Calculated properties

Crystal & Space group & Case & Theory & Remark & V/N [Å^3/atom] & measured \\
\hline
monoclinic Co$_{3}$Ni$_{3}$Sn$_{4}$TeS$_{3}$ & Cm & [010] axis strained uniaxially by -0.8% & PET-OMAD-S (machine-learned potential) & - & 16.0 & - \\
orthorhombic ScTaGa$_{2}$As$_{2}$ & F222 & - & PBEsol & - & 16.6 & - \\
MgCdSSe & P3m1 & -1.6% biaxial strain in the (10-10) plane & AM05 & - & 25.6 & - \\
orthorhombic TiMoSi$_{4}$ & F222 & [001] axis strained uniaxially by +4.5% & PET-OMat-S (machine-learned potential) & - & 14.1 & - \\
tetragonal Pb$_{3}$Zn$_{3}$S$_{2}$Se$_{4}$ & P4mm & - & PBE & - & 24.9 & - \\
monoclinic BaS$_{2}$ & C2/c & +1% (001) biaxial strain & WC & - & 28.8 & unstrained BaS2 (C2/c): volume = 29.04 Å³/atom (diffraction) \\
tetragonal ordered Cd$_{0.5}$Zn$_{0.5}$O & P$\bar{4}$m2 & -2.4% (001) biaxial strain & PBEsol & - & 13.7 & - \\
hexagonal NbAs & P6$_{3}$mc & - & PET-MAD-S 1.6 (machine-learned potential) & doubtful: it relaxed to a cell whose proportions differ from the given one's by over 8% & 21.9 & NbAs (I41md): volume = 17.39 Å³/atom (diffraction) \\